Computed values

## Zn2HfO4 in Fd-3m
PBE results
computed widest gap near the Fermi level: 2.563 eV
computed gap between filled and empty levels: 2.563 eV

## ordered Cd0.2Mg0.8S in Cm, neutral vacancy on the S sublattice (V_S) (site 4 of 5), supercell size: 30 atoms
r2SCAN results
computed widest gap near the Fermi level: 2.753 eV
computed gap between filled and empty levels: 2.753 eV

## Mg2HgS2Se in P3m1, neutral vacancy on the Mg sublattice (V_Mg) (next to 3 S and 1 Se), supercell size: 24 atoms
B3LYP results
remark: doubtful: the moment doesn't fit the electron count, so bands are partly filled on this k-mesh
computed widest gap near the Fermi level: 1.627 eV
computed gap between filled and empty levels: 0.000 eV
net spin moment of the cell: 1 μB
largest spin moment on one atom: 0.178 μB

## Ga2AlAs3 in Cm, -1.6% in-plane biaxial strain, (10-10)-oriented (pseudocubic {211})
mBJ results
computed widest gap near the Fermi level: 1.480 eV
computed gap between filled and empty levels: 1.480 eV

## ordered MgSn0.5Si0.5N2 in I-4, neutral vacancy on the Si sublattice (V_Si), supercell size: 40 atoms
PBEsol results
computed widest gap near the Fermi level: 1.092 eV
computed gap between filled and empty levels: 0.018 eV

## ordered Ge0.625Si0.375 in P3m1
HSE06 results
computed widest gap near the Fermi level: 0.961 eV
computed gap between filled and empty levels: 0.961 eV

## In5PAs4 in Cm, Zn substituting for In (site 1 of 5), 10% Zn
r2SCAN results
computed widest gap near the Fermi level: 0.387 eV
computed gap between filled and empty levels: 0.000 eV

## GdH3O3 in P6_3/m, neutral vacancy on the O sublattice (V_O), supercell size: 28 atoms
PBE results
computed widest gap near the Fermi level: 2.823 eV
computed gap between filled and empty levels: 2.823 eV

## ordered Sb2S1.5Se1.5 in Pm
LDA results
computed widest gap near the Fermi level: 0.828 eV
computed gap between filled and empty levels: 0.828 eV
experiment: Sb2S1.5Se1.5 (alloy, Pnma): band gap 1.33 eV (nanostructure, optical absorption)

## ordered GaP0.25As0.75 in I-42m
PBE+D3 results
computed widest gap near the Fermi level: 0.554 eV
computed gap between filled and empty levels: 0.554 eV
experiment: GaP0.25As0.75 (alloy, F-43m): band gap 1.72 eV (film, photoluminescence)

## KS in P-62m, Br substituting for S (site 2 of 2), 5.56% Br
PBE0 results
computed widest gap near the Fermi level: 2.273 eV
computed gap between filled and empty levels: 1.255 eV

## MgO (magnesium monoxide), Sb replacing Mg (Sb_Mg), 1 of 16 replaced
PBE results
computed widest gap near the Fermi level: 3.053 eV
computed gap between filled and empty levels: 0.000 eV
experiment: undoped MgO (rock salt, Fm-3m): band gap 7.7 eV

## ordered FeSi0.75Ge0.25 in R3
r2SCAN+rVV10 results
remark: doubtful: a missing or small moment may come from starting with too little spin, or none
computed widest gap near the Fermi level: 0.297 eV
computed gap between filled and empty levels: 0.297 eV

## HfZr3O8 in I-42m, neutral O interstitial, 24-atom cell
HSE06@PBE results
computed widest gap near the Fermi level: 6.058 eV
computed gap between filled and empty levels: 6.058 eV

## Y2O3 (yttrium sesquioxide) in R-3c, neutral interstitial H (H_i), supercell size: 30 atoms
PBE results
computed widest gap near the Fermi level: 2.251 eV
computed gap between filled and empty levels: 1.249 eV
experiment: undoped Y2O3 (Ia-3): band gap 5.8 eV

## ordered Hg0.5Zn0.5S in P6_3mc, neutral interstitial Cu (Cu_i), supercell size: 32 atoms
RPBE results
computed widest gap near the Fermi level: 0.504 eV
computed gap between filled and empty levels: 0.000 eV